Experimentally, unstrained ZrSiS (tetragonal PbFCl-type, P4/nmm) has a highest zone-centre phonon of 347 cm⁻¹ (single crystal, 300 K, Raman spectroscopy). Calculations on zirconium silicon sulfide (P4/nmm) (-3% (110) biaxial strain, out-of-plane dimension fixed) with GGA-PBEsol (remark: without LO-TO splitting) yield an ω_max(Γ) of 439 cm-1.